Calculated properties

cubic strontium hafnate, (210) facet by r2SCAN -> surface energy γ 1.50 J/m^2
CdIn4P4Se (R3m) by HSE06 -> calculated band-gap energy 1.25 eV
Zr4P3Te2 (P-3m1, no. 164) by r²SCAN+D4 -> B0 55 GPa
Hf2ON2 (P1) by r2SCAN -> ρ 10.49 g/cm³, energy relative to competing phases -3 meV/atom, crystal binding energy relative to isolated atoms 7.50 eV per atom
ScSi3Te6 (R3, no. 146) by r²SCAN+D4 -> B0 26 GPa
chernovite-(Y) (yttrium arsenate), (310) facet by r2SCAN -> surface energy γ 0.88 J/m^2
PdCrF5 (C2/c, no. 15) by r²SCAN+U -> ρ 4.61 g/cm³, energy relative to competing phases 61 meV/atom
CrMoSe4 (Pm, no. 6) by r²SCAN+rVV10 -> magnetic moment 0.00 Bohr magnetons per atom
NaNdF4 (P3) by r2SCAN -> E_form -3.99 eV per atom; vs lab value: NaNdF4 (alloy, P-6): formation enthalpy -2295 kJ/mol (298 K, oxide melt solution calorimetry)
Rb6PdGe2S8 (P-1, no. 2) by the Bethe-Salpeter equation (on r²SCAN's bands) -> BSE-calculated electron–hole binding energy of the lowest-lying spin-singlet exciton 1.505 eV, energy difference ΔE between the first non-dark singlet state and the lowest singlet state 883 meV, singlet–triplet exchange splitting of the lowest exciton 430.7 meV
VNiPt2 (I4/mmm, no. 139) by r2SCAN -> E_form -0.50 eV per atom
KNa2AlF6 (R3, no. 146) by r2SCAN -> maximum electromechanical coupling coefficient k_t² 4.0 %, d33,max 8.1 pC/N, maximum longitudinal piezoelectric stress coefficient 0.44 C/m2, maximum e31,f 0.39 C/m2, maximum piezoelectric voltage constant g33 132.7 mV m/N, maximum energy harvesting figure of merit e31,f²/ε 2.6 GPa
Th3N2 (P-3m1, no. 164) by r2SCAN -> E_form -1.32 eV per atom
SrAl4O7 (C2/c) by a learned potential, Reuss's bound at 300 K, on a structure that the potential relaxed and DFT didn't -> MLIP-predicted bulk modulus (Reuss average) at room temperature 113.7 GPa
MgSb4O11 (C2, no. 5), (100) facet by r2SCAN -> surface energy γ 1.52 J/m^2
Sc2Zr8Ir9AuSb10 (Cm, no. 8) by r²SCAN+rVV10 -> G 73 GPa, Young's modulus 190 GPa
lutetium oxysulfate (C2/c, no. 15), (310) facet by r2SCAN -> VBM depth below vacuum 7.09 eV
CuSF (P-1, no. 2) by r2SCAN -> magnetic moment 0.00 Bohr magnetons per atom
Si3F10 (P1, no. 1) by HSE06 -> volume per atom 19.6 Å³ per atom
Ba3BiFeTi3O12 (R3m, no. 160) by r²SCAN+U -> maximum local magnetic moment 3.90 Bohr magnetons, magnetic polarization J 0.00 T, energy of the lowest non-ferromagnetic order relative to the ferromagnetic state -4 meV per magnetic atom
orthorhombic PtSi (Pnma) by r2SCAN -> ρ 12.29 g/cm³, energy relative to competing phases -33 meV/atom, crystal binding energy relative to isolated atoms 5.85 eV per atom, DOS at EF 0.22 per eV per atom; vs lab value: density 12.394 g/cm³ (MnP type, X-ray density)
ScRuNOF6 (Aea2, no. 41) by optB86b-vdW -> volume per atom 13.9 Å³ per atom
Y2NiGeO6 (P2_1/c, no. 14) by r²SCAN+U -> B0 193 GPa
Ca4ScN3 (R-3m, no. 166) by r2SCAN -> smallest principal plasma frequency ħω_p 0.35 eV, ωp,mid/ωp,max (principal values) 1, flat-surface absorptance averaged over the solar spectrum 69 %, daylight transmittance at a film thickness of 10 nm 71 %, localised surface plasmon Q factor (−ε1/ε2) for 633 nm light 0.00, reflectance R at λ = 633 nm 18 %